First-principles data

MACE-MPA-0 (machine-learned potential) predicts that B6NP2As3 (P3m1) has a formation energy from the elements of 0.0 eV atom⁻¹.

SevenNet-l3i5 (machine-learned potential) gives hexagonal YRu3GaBi (P-6m2) (remark: without LO-TO splitting) an ω_max(Γ) of 234 1/cm.

HSE06@PBE gives orthorhombic ordered Ga0.75Al0.25N (Amm2) ([010] axis strained uniaxially by -1%) a calculated min. direct gap of 3.574 eV. Experiment gives Ga0.75Al0.25N (alloy, P63mc) a band gap of 3.95 eV (film, 106 nm, 300 K, spectroscopic ellipsometry).

PBE gives L12 Pd3Pt (Pm-3m) a bulk modulus K of 190 GPa.

r²SCAN predicts that Ba2LaSbO6 (R-3) (-2% biaxial strain in the (0001) plane) (remark: doubtful) has an electron effective mass m* of 0.68 mₑ.

PBEsol predicts that tetragonal TiGeO4 (P-421m) has a formation energy from the elements of -2.4 eV atom⁻¹.

PBE predicts that rhombohedral In4AlN3P2 (R3m) has a lattice constant a of 3.708 Å, a lattice parameter c of 46.82 Å, a crystallographic density D_x of 5.274 g/cm^3 and a mean nearest-neighbor separation of 2.212 Å.

SevenNet-l3i5+D3(BJ) (machine-learned potential) predicts that a nanosheet of WMoS2Se2 (biaxial in-plane strain ε = +2.25%) has a total energy per atom referenced to zero strain of 12.90 meV per atom and an average in-plane stress (tensile positive) of 2.941 N/m.

SevenNet-0 (machine-learned potential) predicts that orthorhombic SrZrGaSb (Amm2) ([100] axis strained uniaxially by +2%) (remark: doubtful: it relaxed to a cell whose proportions differ from the given one's by over 8%) has a volume per atom of 28 Å3/atom.

rev-vdW-DF2 predicts that W2Mo2Se3Te5 (P3m1) (+1.12% shear strain between [1-100] and [0001]) has a m_h* (harmonic average over directions) of 1.818 mₑ, a total energy per atom referenced to zero strain of 0.182 meV per atom and a σ_shear of 0.220 GPa.

rSCAN gives orthorhombic TiIr2NbO8 (Cmmm) a calculated bandgap energy of 0.0 eV.

SevenNet-0 (machine-learned potential) gives Pd3ZnO4 (Pm-3n) a softest optical mode frequency at q = 0 (negative if unstable) of -301.3 1/cm.

PET-MAD-S 1.6 (machine-learned potential) gives W2TeO9 (Cmmm) a volume per atom of 15 Å3/atom.

LDA predicts that MnFe4Co3 (Pm) (-1% uniaxial strain along [001]) has an electronic density of states near the Fermi level (within about 0.2 eV) of 1.265 states/eV per atom, a degree of spin polarisation around E_F of -3.38 % and a largest on-site spin moment of 2.399 μ_B.

PBEsol gives orthorhombic Zr2N2O (Pnma) a crystallographic density D_x of 6.794 g/cm^3, a mean nearest-neighbor separation of 2.211 Å, a lattice constant a of 8.473 Å, a lattice parameter b of 3.108 Å, a lattice parameter c of 8.405 Å and a minimum distance from Zr to any other atom of 2.168 Å.

PET-OMAD-S (machine-learned potential) gives cubic YGa3 (Pm-3m) (at the lattice parameters of ScGa3) a softest optical mode frequency at q = 0 (negative if unstable) of 118.1 1/cm.

PET-OMat-S (machine-learned potential) predicts that monoclinic CeYCo4Si4 (C2/m) (+2% biaxial strain parallel to (001)) has a volume per atom of 15 Å3/atom.

PBEsol predicts that a nanosheet of AlOCl has an average in-plane Young's modulus of the sheet of 156.9 N/m.

r²SCAN predicts that a sheet of TaSe2 (-0.75% uniaxial strain along a shortest lattice vector) has a softest optical mode frequency at q = 0 (negative if unstable) of 135.7 1/cm.

PBE+SOC gives a nanosheet of PtSe2 (biaxial in-plane strain ε = +3%) an electron affinity of 4.5 eV.

PBE gives tetragonal TlGaBi2 (P4/mmm) a lattice constant a of 4.831 Å, a lattice parameter c of 5.051 Å, a crystallographic density D_x of 9.750 g/cm^3 and a mean nearest-neighbor separation of 3.416 Å.

PBE gives rhombohedral CuNbO3 (R-3c) (-2% biaxial strain parallel to (0001)) a lattice constant a of 5.106 Å, a lattice parameter c of 14.75 Å, a crystallographic density D_x of 6.117 g/cm^3, a mean nearest-neighbor separation of 1.966 Å, a shortest O–X distance (X in the first shell) of 1.954 Å and a maximum first-shell O–neighbour separation r_max of 2.010 Å.

rev-vdW-DF2 gives monoclinic InSe an arithmetic mean of the Voigt and Reuss shear moduli of 14.45 GPa, a Young's modulus E in the Hill approximation of 36.47 GPa, a total-energy difference E − E_R3m of 7.28 meV per atom and a ν_VRH of 0.261.

PET-OMat-S (machine-learned potential) predicts that Ru4Ge3C (R3) has a volume per atom of 14 Å3/atom.

r²SCAN gives tetragonal KFeF3 (P4/mmm) a crystallographic density D_x of 3.688 g/cm^3, a mean nearest-neighbor separation of 2.211 Å, a lattice constant a of 4.074 Å and an average Fe-site bond length (6 nearest neighbors) of 2.045 Å.

r²SCAN gives monoclinic Cd3In2SiO8 (Cm) (remark: doubtful: it includes the strain energy of another functional's geometry) a formation energy from the elements of -1.7 eV atom⁻¹.

MACE-MPA-0 (machine-learned potential) gives tetragonal Ca4AsBiO (I4mm) an arithmetic mean of the Voigt and Reuss shear moduli of 31.51 GPa, a Young's modulus E in the Hill approximation of 76.57 GPa, an elastic modulus C11 of 89.71 GPa, an elastic modulus C12 of 28.29 GPa, an elastic modulus C13 of 21.39 GPa and an elastic modulus C33 of 82.59 GPa.

PBEsol gives monoclinic YScTa2O8 (P2) a shortest Y–X distance (X in the first shell) of 2.184 Å and a maximum first-shell Y–neighbour separation r_max of 2.326 Å.

PBEsol gives orthorhombic BiVN2F2 (Cmmm) ([001]–[100] shear strain: +6.75%) an electronic density of states near the Fermi level (within about 0.2 eV) of 0.409 states/eV per atom, a degree of spin polarisation around E_F of 30.27 % and a largest on-site spin moment of 0.962 μ_B.

PBE+U predicts that orthorhombic NiTlFeO4 (Pnma) has a volume per atom of 12 Å3/atom.

GW (G0W0@PBE) gives orthorhombic ordered Ge0.5Si0.5O2 (Cmmm) ([100] axis strained uniaxially by -2.4%) a calculated min. direct gap of 5.216 eV.

PBEsol predicts that HfTiC2 (R-3m) has an electronic density of states near the Fermi level (within about 0.2 eV) of 0.149 states/eV per atom, an intraband plasma frequency ω_p (isotropic average) of 3.586 eV, an intraband plasma energy for polarisation parallel to the basal plane of 3.534 eV, an ω_p ∥ c of 3.687 eV, a directionally averaged resistivity–mean free path product of 24.61 10⁻¹⁶ Ω m² and a (ρλ)_ab of 26.02 10⁻¹⁶ Ω m².